Computed values

MgZnO2 (Pmma), +2% biaxial strain in the (100) plane; HSE06@PBE; computed VBM–CBM gap 3.1 eV; vs measured: MgZnO2 (alloy, P63mc): band gap 4.5 eV (film)
GeZr2O6 (C222); HSEsol; computed VBM–CBM gap 6.1 eV
hexagonal yttrium scandate (YScO₃) (No. 194); HSE06; computed VBM–CBM gap 4.9 eV; vs measured: YScO3 (phase not stated): band gap 5.8 eV (film, co-sputtered on Ge)
B2 cesium chloride, under biaxial strain of +0.75% in the (001) plane; HSE06; computed VBM–CBM gap 6.6 eV; vs measured: unstrained CsCl (CsCl type, Pm-3m): band gap 8.3 eV (mostly low-temperature values)
TaNbC2 (Pmm2); optB88-vdW; computed VBM–CBM gap 0.0 eV
Sr2ZrTiO6 (Pmm2), at 8 GPa; HSE06; computed VBM–CBM gap 3.8 eV
monoclinic ScCu₂InO₄ (No. 12); PBEsol; computed VBM–CBM gap 1.2 eV
tetragonal Na₄BaS₂Br₂ (No. 123), constrained to the Na₄BaS₂I₂ lattice; GW (G₀W₀@PBE); computed VBM–CBM gap 3.7 eV
orthorhombic AlGaPAs (No. 26), +3.6% shear deformation between [001] and [010]; HSE06@PBE; computed VBM–CBM gap 1.8 eV
macedonite (lead titanate), under biaxial strain of -2% in the (001) plane; PBE0; computed VBM–CBM gap 3.7 eV
tetragonal Y₂PdInSn₄ (No. 123); LDA; computed VBM–CBM gap 0.0 eV
PbGe2SiO8 (C2); HSEsol; computed VBM–CBM gap 3.2 eV
monoclinic YAlTaNbO₈ (No. 3); PBE0@PBE; computed VBM–CBM gap 6.0 eV
InSb₃S₆, 2D slab; WC; computed VBM–CBM gap 0.8 eV
AlF3 (R-3c), on the lattice of RhF3; RPBE; computed VBM–CBM gap 6.6 eV; vs measured: unstrained AlF3 (R-3c): band gap 11.0 eV (approximate value)
hexagonal chromium antimonide (CrSb) (No. 194), under an applied pressure of 7.5 GPa; TPSS; computed VBM–CBM gap 0.0 eV; vs measured: CrSb (P63/mmc) at ambient pressure: band gap 0 eV (metallic, no gap)
wurtzite gallium phosphide, (11-20) biaxial strain, ε_∥ = +4.5%, ε_⊥ = 0; PBE+D3(BJ); computed VBM–CBM gap 0.8 eV; vs measured: GaP (P63mc): band gap 2.19 eV (nanostructure, film, 10 K, photoluminescence excitation)
tetragonal Ga₂AlAs₃ (No. 115), under biaxial strain of +4.5% in the (110) plane; r2SCAN0; computed VBM–CBM gap 1.9 eV
CdI2-type titanium ditelluride, ε_[1-100] = +2.4%, uniaxial; revPBE; computed VBM–CBM gap 0.0 eV; vs measured: unstrained TiTe2 (P-3m1): band gap 0 eV (metallic, no gap)
tetragonal Ga₁₂PbSn (No. 123), under an applied pressure of 6 GPa; PBEsol; computed VBM–CBM gap 0.0 eV
monoclinic ordered Ge₁.₅Si₁.₅N₄ (No. 6), ε_[001] = -0.5%, uniaxial; PBEsol; computed VBM–CBM gap 3.2 eV
cubic barium zirconate (No. 221), under an applied pressure of 6 GPa; HSE06@PBE; computed VBM–CBM gap 5.1 eV; vs measured: BaZrO3 (cubic perovskite, Pm-3m) at ambient pressure: band gap 4.74 eV (UV-visible transmittance)
orthorhombic Sr₂LaNbO₆ (No. 25); PBE0@PBE; computed VBM–CBM gap 4.7 eV
β-pyrochlore CsW₂O₆, under biaxial strain of -1% in the (001) plane; PBE; computed VBM–CBM gap 0.0 eV